DFT results

LaO3 [Cmcm] by SCAN -> N(E) within ~0.2 eV of EF 0.203 states/eV per atom
Ni2Fe [P2/m] by GGA-PBEsol -> unit-cell parameter a 4.290 angstrom, lattice constant b 2.466 angstrom, unit-cell parameter c 6.043 angstrom, density 9.001 g cm⁻³, mean nearest-neighbour distance 2.442 angstrom, ∠(a, c) of the conventional cell 90.62 degrees; vs lab value: Ni2Fe (awaruite, Pm-3m): density = 8.1 g/cm³ (natural mineral, specific gravity, minor Co, S and SiO2)
Ir2Co2RhAl5 [C2/m] by PET-OMat-S (machine-learned potential) -> mean atomic volume 13 Å³ per atom
ordered Ga0.6Al0.4P0.8As0.2 [R3m], biaxially strained by +0.5% in the (0001) plane by GFN1-xTB (tight binding) -> strain-induced change in total energy 0.504 meV/atom, average in-plane normal stress (+ tensile, − compressive) 0.719 GPa
MoS2 [R-3m] by HSE06+D3(BJ) -> K0 66 GPa; vs lab value: MoS2 (P63/mmc): bulk modulus = 53.4 GPa (powder, energy-dispersive synchrotron XRD in a diamond anvil cell)
GaB4NP4 [R3m] by HSE -> mean atomic volume 12 Å³ per atom
Li2SiTe3 [Imm2] by r²SCAN -> me* 0.32 m_0
TiIrO4 [P-421m] by GGA-PBEsol -> mean atomic volume 10 Å³ per atom
Na2SiSe3 [Cmc21], -1% biaxial strain in the (001) plane by r²SCAN -> direction-averaged hole mass mh (harmonic mean) 1.050 m_0, strain-induced change in total energy 1.008 meV/atom, average in-plane normal stress (+ tensile, − compressive) -0.665 GPa
ordered Zn0.2Hg0.8S [P3m1] by r²SCAN (remark: doubtful) -> E_f -0.3 eV atom⁻¹
Ba2HgMoO6 [Fm-3m] by GGA-PBEsol -> K0 127 GPa
Ti2FeIr2CuGa2 [I222] by PET-OMat-S (machine-learned potential) -> K0 184 GPa
Sc3Sb2Te [C2/m], Immm configuration by GGA-PBEsol (remark: doubtful: it relaxed to a cell whose proportions differ from the given one's by over 8%) -> N(E) within ~0.4 eV of EF 0.435 states/eV per atom
K2UO4 [Cmmm] by r²SCAN -> calculated band gap Eg 2.3 eV
Cs2H2Te [C2/c] by r2SCAN+rVV10 (remark: doubtful) -> direction-averaged hole mass mh (harmonic mean) 2.401 m_0
MgCu2SiSe4 [I-42m] by PET-OMAD-S (machine-learned potential) -> E_f -0.5 eV atom⁻¹
LuI3 [P63/m], +5.4% shear, axes [0001] and [11-20] by PBEsol+D3(BJ) -> direction-averaged hole mass mh (harmonic mean) 0.459 m_0
GeS2 [P42/nmc], pressurized to 2 GPa by HSE06+D3 -> mean atomic volume 21 Å³ per atom; vs lab value: GeS2 (I-42d) at ambient pressure: volume = 22.88 Å³/atom (diffraction)
CS2 [Cmce], pressurized to 2 GPa by HSE06+D3 -> mean atomic volume 23 Å³ per atom
ScSb3Se6 [R-3m] by MACE-MPA-0 (machine-learned potential) (remark: doubtful: it includes the strain energy of another functional's geometry) -> E_f -0.6 eV atom⁻¹
Nb8Pb [I4/mmm] by WC -> N(E) within ~0.2 eV of EF 1.151 states/eV per atom
HfFe5 [F-43m] by r²SCAN -> K0 167 GPa
ordered Hf2.5Ti0.5CN2 [C2/m], biaxially strained by +0.5% in the (001) plane by GGA-PBEsol -> mean atomic volume 11 Å³ per atom
PdAlF6 [C2/m] by rev-vdW-DF2 -> mean atomic volume 12 Å³ per atom
Ti3Nb3C4 [P3m1] by PET-OMat-S (machine-learned potential) -> E_f -0.6 eV atom⁻¹
ordered Ba0.5Sr0.5Sc2O4 [P1] by MACE-MPA-0 (machine-learned potential) -> Voigt–Reuss–Hill shear modulus 19.06 GPa, polycrystalline Young's modulus (Hill) 49.83 GPa, ν (Hill average) 0.307, longitudinal sound velocity vl (polycrystalline) 4.483 km s⁻¹, shear sound speed (polycrystalline) 2.366 km s⁻¹, Debye temperature ΘD from the average sound velocity 297.4 K
BaPb2Te3 [P-3m1], -0.5% biaxial strain in the (0001) plane by DFT-LDA -> direction-averaged hole mass mh (harmonic mean) 0.290 m_0, median energy of optical transitions 2.724 eV
Xe [P63/mmc], pressurized to 3 GPa by r2SCAN+D3(BJ) -> direction-averaged hole mass mh (harmonic mean) 0.986 m_0
BSb [P42/mnm], +3.6% shear, axes [110] and [001] by TASK -> calculated band gap Eg 0.9 eV
SrAg2SnS3Se [P1], +0.75% uniaxial strain along [010] by GGA-PBEsol -> calculated band gap Eg 0.0 eV
Ca2PdCuP2 [P-6m2], biaxially strained by +2% in the (0001) plane by GGA-PBEsol -> mean atomic volume 19 Å³ per atom
tetragonal BaWO4 by HSE -> calculated band gap Eg 6.3 eV